{"formula": "cubic Na3SbS4", "xc": "HSE", "lattice parameter a [Å]": 7.200, "D_calc [g/cm³]": 2.838, "average nearest-neighbor distance [Å]": 2.566, "experimental value": "a = 7.191 Å (powder XRD)"}
{"formula": "Cu3AgBr4", "sg": "P-43m, cubic", "xc": "HSE", "ΔHf [eV per atom]": -0.55}
{"formula": "MnFeZn4", "sg": "P4/mmm, tetragonal", "xc": "HSE", "polycrystalline shear wave velocity [km/s]": 2.780, "Debye characteristic temperature from elastic data [K]": 376.7}
{"formula": "RbTlIn2Cl4", "sg": "P2/m, monoclinic", "case": "+2.4% biaxial strain in the (010) plane", "xc": "HSE", "calculated direct band gap [eV]": 2.913}
{"formula": "ordered Sr0.25Ca0.75Ge", "sg": "Cm, monoclinic", "case": "-2% uniaxial strain along [100]", "xc": "GGA-PBEsol", "density of states within about 0.2 eV of the Fermi energy [states/eV per atom]": 0.431, "energy relative to the unstrained structure [meV/atom]": 2.586, "uniaxial stress (+ tensile, − compressive) [GPa]": -1.683}
{"formula": "Pd3SeS5", "sg": "R3, rhombohedral", "xc": "SCAN+rVV10", "average volume per atom [Å3/atom]": 18.1}
{"formula": "Zn2PAt", "sg": "I-42d, tetragonal", "xc": "AM05", "remark": "doubtful: it includes the strain energy of another functional's geometry", "ΔHf [eV per atom]": -0.33}
{"formula": "MgCd2ZnSO3", "sg": "Pm", "xc": "HSE12s", "calculated direct band gap [eV]": 1.886}
{"formula": "Y4AsP2Te", "sg": "Cmmm, orthorhombic", "xc": "r²SCAN", "D_calc [g/cm³]": 5.172, "average nearest-neighbor distance [Å]": 2.872, "lattice parameter a [Å]": 8.284, "unit-cell parameter b [Å]": 11.67, "lattice constant c [Å]": 4.118, "mean Y-site bond distance (CN = 6) [Å]": 2.921}
{"formula": "arsenopyrite-type RuSbTe", "xc": "PET-OMat-S+D3(BJ) (machine-learned potential)", "directionally averaged lattice thermal conductivity κL at 300 K [W/mK]": 18.89, "average lattice thermal conductivity of the isotopically pure crystal at 300 K [W/mK]": 20.04}
{"formula": "MgPd2In3", "sg": "P6/mmm, hexagonal", "xc": "HSE", "remark": "without LO-TO splitting", "maximum zone-center phonon frequency (no LO-TO splitting) [cm⁻¹]": 242}
{"formula": "Mg4CuGa", "sg": "I422", "xc": "r2SCAN+SOC", "ΔHf [eV per atom]": -0.11}
{"formula": "HfZrLiZn", "sg": "P4mm, tetragonal", "xc": "PET-OMat-S (machine-learned potential)", "modulus of rigidity (Hill average) [GPa]": 26.41, "Young's modulus (Voigt–Reuss–Hill average) [GPa]": 71.21, "elastic modulus C11 [GPa]": 89.40, "elastic modulus C12 [GPa]": 72.67, "elastic modulus C13 [GPa]": 72.34, "elastic modulus C33 [GPa]": 88.94}
{"formula": "TiZn2Si", "sg": "P4/mmm", "case": "-1% biaxial strain in the (001) plane", "xc": "r²SCAN", "calculated energy band gap [eV]": 0.00}
{"formula": "anti-ThCr2Si2-type Gd2BiO2", "case": "+1% uniaxial strain along [001]", "xc": "HSE", "net spin moment [μB per atom]": 2.80}
{"formula": "stannite-type Cu2CdSnSe4", "case": "-3.6% biaxial strain in the (100) plane", "xc": "GGA-PBEsol", "remark": "without LO-TO splitting", "maximum zone-center phonon frequency (no LO-TO splitting) [cm⁻¹]": 231}
{"formula": "FeNi7", "sg": "Fm-3m", "xc": "PBEsol+SOC", "density of states within about 0.2 eV of the Fermi energy [states/eV per atom]": 1.218, "maximum local spin moment [Bohr magnetons]": 2.808, "maximum absolute local orbital moment [Bohr magnetons]": 0.057}
{"formula": "ordered Ba0.25Ca0.75Ge2", "sg": "R32, rhombohedral", "case": "-4.5% uniaxial strain along [0001], other dimensions held", "xc": "r²SCAN", "remark": "without LO-TO splitting", "maximum zone-center phonon frequency (no LO-TO splitting) [cm⁻¹]": 263}
{"formula": "SrCu3O4", "sg": "Cmmm, orthorhombic", "case": "-0.5% uniaxial strain along [010]", "xc": "GGA-PBEsol", "remark": "doubtful", "average volume per atom [Å3/atom]": 13.1}
{"formula": "Fr2KYI6", "sg": "Fm-3m, cubic", "xc": "HSE", "calculated energy band gap [eV]": 4.34}
{"formula": "WAg5", "sg": "R32, rhombohedral", "xc": "HSE", "ΔHf [eV per atom]": 0.73}
{"formula": "Zn4SeSPo2", "sg": "I-4", "case": "+3% uniaxial strain along [110]", "xc": "PET-MAD-S 1.6 (machine-learned potential)", "average volume per atom [Å3/atom]": 26.1}
{"formula": "AgNiP", "sg": "P-6m2, hexagonal", "xc": "GGA-PBEsol", "elastic modulus C44 [GPa]": -0.13}
{"formula": "AgGaGeSe4", "sg": "I-4, tetragonal", "xc": "HSE", "average volume per atom [Å3/atom]": 25.8}
{"formula": "AuSbTe", "sg": "C2/c", "xc": "PET-OMat-S (machine-learned potential)", "softest optical mode frequency at q = 0 (negative if unstable) [cm⁻¹]": 36.47, "directionally averaged lattice thermal conductivity κL at 300 K [W/mK]": 1.392, "average lattice thermal conductivity of the isotopically pure crystal at 300 K [W/mK]": 1.396}
{"formula": "Rb2HgF6", "sg": "Fm-3m, cubic", "xc": "HISS", "average volume per atom [Å3/atom]": 18.8}
{"formula": "LaTaSe4", "sg": "Cmc2_1, orthorhombic", "xc": "SG4", "average volume per atom [Å3/atom]": 24.7}
{"formula": "beta-Al2TiO5", "case": "+0.75% biaxial strain in the (100) plane", "xc": "r²SCAN", "longest O bond length in the first coordination shell [Å]": 2.159, "lattice strain perpendicular to the (100) planes [%]": -0.630}
{"formula": "Ti6Sn2O", "sg": "P-3m1, trigonal", "xc": "r²SCAN", "density of states within about 0.2 eV of the Fermi energy [states/eV per atom]": 0.847}
{"formula": "ScSbO4", "sg": "Cmmm, orthorhombic", "xc": "AK13", "calculated direct band gap [eV]": 2.591}
{"formula": "Mg2ZnSe2Te", "sg": "I-4m2", "xc": "HSE", "average volume per atom [Å3/atom]": 27.4}
{"formula": "tetragonal YOF", "sg": "P4/nmm", "case": "+3% shear strain between [110] and [001]", "xc": "CAM-B3LYP", "calculated direct band gap [eV]": 9.918, "experimental value": "unstrained YOF (R-3m): band gap 7.2 eV (powder)"}